Benchmark for NaSb3F10 (P63)

### Band gap
| source | value | notes |
|---|---|---|
| expt. | 5.0 eV | - |
| HSE06 | 6.34 eV | calculated |
| rev-vdW-DF2 | 4.89 eV | calculated |
| G0W0 with spin-orbit coupling | 8.18 eV | calculated |
| r2SCAN | 5.50 eV | calculated |

### Density
| source | value | notes |
|---|---|---|
| expt. | 4.23 g/cm³ | measured density |
| r2SCAN | 4.29 g/cm³ | calculated |
| rev-vdW-DF2 | 4.29 g/cm³ | calculated |

### Volume
| source | value | notes |
|---|---|---|
| expt. | 16.14 Å³/atom | diffraction |
| r2SCAN | 15.99 Å³/atom | calculated |
| rev-vdW-DF2 | 15.97 Å³/atom | calculated |

### Lattice constant a
| source | value | notes |
|---|---|---|
| expt. | 8.285 Å | X-ray diffraction |
| PBE | 8.405 Å | calculated |

### Lattice constant c
| source | value | notes |
|---|---|---|
| expt. | 7.6 Å | X-ray diffraction |
| PBE | 8.112 Å | calculated |